| formula | symmetry | system | theory | remark | result | lab value |
|---|---|---|---|---|---|---|
| K2Na3I5 | I4/mmm | - | DFT (PBE) | doubtful: it includes the strain energy of another functional's geometry | E_f -1.43 eV/atom | - |
| SnSSe | P3m1 | - | PBE+D3(BJ) | - | mean atomic volume 24.1 Å³ per atom | - |
| CeC3O6H3 | R3m | -1% equibiaxial strain in (0001) | DFT (PBEsol) | - | net magnetization 0.08 Bohr magnetons per atom | - |
| InAl3As4 | Pm | at 0.5 GPa | DFT (PBEsol) | doubtful | conduction-band effective mass 0.10 m_0 | - |
| hexagonal rhenium diboride | P6_3/mmc | under 8 GPa | LAK | - | density of states N(E) averaged over approximately EF ± 0.2 eV 0.198 states/eV per atom | - |
| rhombohedral aluminum trifluoride | - | - | DFT (PBE) | doubtful | harmonic mean of the directional hole effective masses 3.256 m_0 | - |
| β1-trinickel silicide | - | - | DFT (PBEsol) | without LO-TO splitting | maximum zone-center phonon frequency (no LO-TO splitting) 339 1/cm | - |
| BAlN2 | P-4m2 | - | DFT-LDA | - | conduction-band effective mass 0.43 m_0 | - |
| rutile manganese dioxide | - | +2.4% biaxial strain parallel to (001), zero out-of-plane strain | PW91 | doubtful: it includes the strain energy of another functional's geometry | energy relative to the unstrained structure -9.512 meV per atom | - |
| TaSiC2 | P63mc | +3.6% biaxial strain in the (0001) plane, other dimensions held | DFT (PBEsol) | doubtful | energy relative to the unstrained structure 44.99 meV per atom | - |
| InGaSTe | Pmn2_1 | uniaxial strain ∥ [100]: +3%, transverse dimensions constant | DFT (PBEsol) | - | mean nearest-neighbor separation 2.591 Å; min. Te–1NN distance 2.664 Å; maximum first-shell bond length around tellurium 2.713 Å | - |
| cubic strontium titanium oxide | - | +1.6% biaxial strain parallel to (001), zero out-of-plane strain | rigid-ion Morse (force field) | - | energy relative to the unstrained structure 6.934 meV per atom; mean biaxial stress (tension positive) 5.505 GPa | - |
| WTiSi2 | Pmc2_1 | +1% equibiaxial strain in (001) | DFT (PBEsol) | - | calculated VBM–CBM gap 0.00 eV | - |
| In2GaAlSb4 | Cm | - | DFT (r2SCAN) | - | average nearest-neighbor distance at the 4-coordinate Sb site 2.753 Å | - |
| Pb3GeO5 | I4/mcm | - | WC | doubtful | harmonic mean of the directional hole effective masses 0.752 m_0 | - |
| NaAg3I4 | P-43m | +1.5% equibiaxial strain in (001) | GFN1-xTB (tight binding) | - | conduction-band effective mass 0.27 m_0 | - |
| hexagonal divanadium nitride | - | uniaxially strained by +0.5% along [11-20] | revPBE | - | density of states N(E) averaged over approximately EF ± 0.2 eV 0.547 states/eV per atom | - |
| K3Ta2NbO9 | P4/mmm | - | MACE-MPA-0 (machine-learned potential) | - | C44 89.95 GPa | - |
| H2O | P42nm | +3.6% uniaxial strain along [001] | GW (G0W0@PBE) | - | calculated VBM–CBM gap 8.95 eV | unstrained H2O (ice, P63/mmc): optical gap 7.4 eV (ultraviolet absorption edge) |
| KYHf2O6 | P4/mmm | - | DFT (PBEsol) | - | calculated Eg (direct) 3.360 eV | - |
| SiPH6F | - | sheet | DFT-LDA | - | conduction-band effective mass 0.48 m_0 | - |
| BaCo2CO | Fmmm | - | RPBE | doubtful: it includes the strain energy of another functional's geometry | E_f -0.43 eV/atom | - |
| monoclinic hafnium dioxide | P2_1/c | -0.75% equibiaxial strain in (001) | DFT (PBE) | - | calculated Eg (direct) 4.140 eV | unstrained HfO2 (monoclinic, P21/c): smallest direct gap 5.61 eV (powder, 300 K, diffuse reflectance) |
| Ti8Si5Ge3 | P2/m | uniaxially strained by +3% along [001] | DFT (PBEsol) | - | lattice parameter a 4.285 Å; b lattice parameter 3.573 Å; lattice constant c 15.55 Å; crystallographic density Dx 5.186 g/cm3; mean nearest-neighbor separation 2.629 Å; min. Si–1NN distance 2.597 Å | - |